DFT results

compound; space group; case; method; remark; result; measured
SrSbP; P4/nmm, tetragonal; ε_biax = +1.6% in the (001) plane; PBEsol; -; "total energy per atom referenced to zero strain 5.537 meV atom⁻¹; average in-plane normal stress (+ tensile, − compressive) 1.908 GPa"; -
ordered Ga₀.₂₅Al₀.₇₅N; P4̄3m, cubic; +1.6% biaxial (001) strain at constant perpendicular cell length; PBEsol; without LO-TO splitting; maximum zone-center phonon frequency (no LO-TO splitting) 679 cm^-1; -
ZrTiN2Br2; Pmm2; -; PBE+D3(BJ); doubtful; conduction-band effective mass 0.44 m_0; -
GaScO₃; R3c, rhombohedral; at p = 2.5 GPa; PBEsol; -; calculated Eg 3.81 eV; -
VPtSi; F4̄3m, cubic; -; PET-OMat-S (machine-learned potential); -; enthalpy of formation -0.37 eV per atom; -
WCrB₂; Amm2, orthorhombic; ε_biax = -1.2% in the (100) plane; PET-OMat-S (machine-learned potential); -; atomic volume 9.4 Å³/atom; -
Pb2Si3Ge5; I-4m2; on the lattice of Sn2Si3Ge5; PBEsol; -; mean density of states in a window of roughly ±0.2 eV centred on EF 0.084 states/eV per atom; -
β-quartz germanium dioxide; -; -; r2SCAN; doubtful: it includes the strain energy of another functional's geometry; enthalpy of formation -1.66 eV per atom; GeO2 (phase not stated): formation enthalpy -580 kJ/mol, or -2.004 eV/atom (298 K)
rock-salt scandium nitride; Fm3̄m, cubic; -; PBEsol; -; "ρ_calc 4.401 g cm⁻³; lattice parameter a 4.465 Å"; density 4.21 g/cm³ (B1), a = 4.498 Å (powder X-ray diffraction)
ordered Sn₀.₂₅Si₀.₇₅O₂; P3m1, trigonal; -; rigid-ion Morse (force field); without LO-TO splitting; maximum zone-center phonon frequency (no LO-TO splitting) 1134 cm^-1; -
TlSbGe2N4; I-4; -; PBE; -; mean density of states in a window of roughly ±0.2 eV centred on EF 0.433 states/eV per atom; -
SnInLiSb₂; P4̄m2, tetragonal; -; WC; -; min. optical phonon freq. at Γ (imag. as negative) 29.96 cm^-1; -
TiBi₂MgO₆; R3̄, rhombohedral; -; WC; -; calculated Eg 2.47 eV; -
ZrCuSi2; P4/nmm; -2% biaxial strain in the (001) plane; PBE; -; min. optical phonon freq. at Γ (imag. as negative) 140.4 cm^-1; -
PbSn₃S₂Se₂; -; ultrathin sheet; PBE; doubtful; E_vac − E_CBM 3.06 eV; -
ZnSiN2; P-6m2; -; PBE+D3(BJ); -; "lattice parameter a 3.140 Å; cell parameter along the c axis 5.411 Å; ρ_calc 4.367 g cm⁻³; average distance from each atom to its closest neighbor 1.813 Å"; -
VCuAsO₆; Cc, monoclinic; -; PBE; -; net magnetization 0.11 μB per atom; -
ScNa₃F₂Br₄; I4/mmm, tetragonal; -; PBE; -; orientationally averaged effective hole mass (harmonic average) 2.786 m_0; -
MgNiCr4O8; F-43m; +3.6% biaxial strain in the (111) plane; rigid-ion Morse (force field); -; "total energy per atom referenced to zero strain 26.76 meV atom⁻¹; average in-plane normal stress (+ tensile, − compressive) 10.82 GPa"; -
TiZrHf₂O₈; Pm, monoclinic; -; PBEsol; doubtful; conduction-band effective mass 3.17 m_0; -
ZrCr6Ge6; P6/mmm; -; PBE; -; "lattice parameter a 5.053 Å; cell parameter along the c axis 8.292 Å"; -
ZnHgI4; P-4m2; +2.4% biaxial strain in the (001) plane, other dimensions held; LDA; -; calculated Eg^dir 1.292 eV; -
ZrCl₄ (zirconium tetrachloride); P2/c, monoclinic; at p = 3 GPa; GLLB-SC; doubtful; orientationally averaged effective hole mass (harmonic average) 1.425 m_0; -
Se (selenium); Pmma, orthorhombic; ε_biax = +1.5% in the (010) plane; PBE; -; mean density of states in a window of roughly ±0.2 eV centred on EF 0.517 states/eV per atom; -
Ni₆FeMn; P4/mmm, tetragonal; ε_biax = +2.4% in the (001) plane; PBE; -; net magnetization 1.25 μB per atom; -
CoPtAl2; Fm-3m; -; optB88-vdW; -; net magnetization 0.26 μB per atom; -
Ga₄Mn; Im3̄m, cubic; +3.6% biaxial (001) strain at constant perpendicular cell length; PBE; -; "mean density of states in a window of roughly ±0.4 eV centred on EF 0.358 states/eV per atom; maximum local spin moment 1.518 Bohr magnetons; total energy per atom referenced to zero strain 26.16 meV atom⁻¹; average in-plane normal stress (+ tensile, − compressive) 6.130 GPa"; Ga4Mn (Im-3m): ordered moment 0.8 μB (for Mn, at 1.5 K, by neutron powder diffraction, on a polycrystal)
monoclinic hafnium oxide; -; -; SevenNet-0 (machine-learned potential); -; "modulus of rigidity (Hill average) 90.59 GPa; Young's modulus (Voigt–Reuss–Hill average) 230.5 GPa"; shear modulus 109.2 GPa (powder, sonic resonance at room temperature), Young's modulus 240 GPa (monoclinic, 298 K)
AgLi₃; Fm3̄m, cubic; -; PBE; -; "stiffness matrix element C44 20.12 GPa; polycrystalline Poisson's ratio ν (Hill average) 0.364"; -
Rh2NiCu2Al5; C2/m; -; LAK; -; mean density of states in a window of roughly ±0.2 eV centred on EF 0.287 states/eV per atom; -
ordered Cs₀.₅Na₀.₅H; R3̄m, rhombohedral; -; PBEsol; -; incompressibility 15 GPa; -
1T-hafnium diselenide; -; ε_biax = -1.5% in the (0001) plane; PBE+D3(BJ); -; atomic volume 23.6 Å³/atom; -